First-principles data

Q: What does HSE06 give for K2(NH3)H2 (Cm)?
A: The theoretical minimum direct band gap is 4.56 eV.

Q: What does r2SCAN+rVV10 give for Cs3InGe3Cl12 (#160)?
A: The maximum thickness-mode coupling k_t² for longitudinal bulk acoustic waves is 19.8 %, the piezoelectric charge coefficient d33 along the direction of its maximum is 29.5 pC/N, the maximum longitudinal piezoelectric stress coefficient is 0.86 C/m², the max. clamped-film piezoelectric constant e31,f is 0.38 C/m², the maximum piezoelectric voltage constant g33 is 231.2 mV m/N and the highest thin-film figure of merit for energy harvesting (e31,f²/ε) is 1.2 GPa.

Task: estimate the the Bethe-Salpeter equation (on r2SCAN's bands) result for Tl2SiF6 (thallium hexafluorosilicate) (#225).
Answer: lowest singlet exciton binding energy from the Bethe–Salpeter equation 0.897 eV, splitting between the lowest singlet and the lowest bright exciton 0.000 meV, total oscillator strength density of the lowest-lying bright exciton 12.73 per nm³, lowest bright exciton oscillator strength for optimally polarised light 12.7 per nm³ and singlet–triplet energy gap ΔEST 1014.3 meV

Q: What does r2SCAN+rVV10 give for K3AuSe2 (R-3c)?
A: The cell volume per atom is 33.9 Å3/atom.
Experimentally, it has a volume of 34.49 Å³/atom (diffraction).